DFT results

When Ge4SSeTe2 (R3m) is calculated with PBEsol (remark: without LO-TO splitting), the highest Γ-point phonon frequency is 224 cm⁻¹.
We ran HSE06 on Pb5Si3 (Amm2) (remark: without LO-TO splitting) and found that its highest Γ-point phonon frequency is 447 cm⁻¹.
We ran PBEsol on ZrRhPt (P63/mmc) (remark: without LO-TO splitting) and found that its highest Γ-point phonon frequency is 200 cm⁻¹.
When Ag2Li2SrP2 (R-3m) is calculated with MACE-MPA-0 (machine-learned potential) (remark: without LO-TO splitting), the highest Γ-point phonon frequency is 382 cm⁻¹.
We ran r2SCAN+D4 on Ba4SrO5 (I4/m) (+1.12% shear, axes [110] and [001]) (remark: without LO-TO splitting) and found that its highest Γ-point phonon frequency is 311 cm⁻¹.
When AgGaTe2 (I-42d) is calculated with MACE-MPA-0 (machine-learned potential) (remark: without LO-TO splitting), the highest Γ-point phonon frequency is 182 cm⁻¹.
We ran MACE-MPA-0 (machine-learned potential) on ScPtPd2 (P4/mmm) (at 10 gigapascals) (remark: without LO-TO splitting) and found that its highest Γ-point phonon frequency is 235 cm⁻¹.
When IrAsTe (Pmn21) is calculated with optB86b-vdW (remark: without LO-TO splitting), the highest Γ-point phonon frequency is 263 cm⁻¹.
We ran SevenNet-l3i5 (machine-learned potential) on phi-AgIn2 (remark: without LO-TO splitting) and found that its highest Γ-point phonon frequency is 120 cm⁻¹.
We ran PBEsol on Sn3GeSi (R3m) (+1.8% shear, axes [1-100] and [0001]) (remark: without LO-TO splitting) and found that its highest Γ-point phonon frequency is 353 cm⁻¹.
We ran PBEsol on rock-salt lead telluride (Fm-3m) (+1.5% uniaxial deformation along [110]) (remark: without LO-TO splitting) and found that its highest Γ-point phonon frequency is 45 cm⁻¹. Experimentally, unstrained PbTe (rocksalt, Fm-3m) has a highest zone-centre phonon of 25.81 cm⁻¹ (single crystal, 100 K, inelastic neutron scattering).
When RuAl5 (P-3m1) is calculated with r²SCAN (remark: without LO-TO splitting), the highest Γ-point phonon frequency is 361 cm⁻¹.
We ran r²SCAN on Ti3Cu4 (I4/mmm) (-0.5% uniaxial deformation along [001]) (remark: without LO-TO splitting) and found that its highest Γ-point phonon frequency is 323 cm⁻¹.
When orthorhombic platinum silicide (+6.75% shear, axes [010] and [100]) is calculated with PET-MAD-S 1.6 (machine-learned potential) (remark: without LO-TO splitting), the highest Γ-point phonon frequency is 390 cm⁻¹.
When Zn3S2Se (Imm2) is calculated with PBEsol (remark: without LO-TO splitting), the highest Γ-point phonon frequency is 325 cm⁻¹.
We ran HSE06 on MgBiS2I (C2/m) (remark: without LO-TO splitting) and found that its highest Γ-point phonon frequency is 320 cm⁻¹.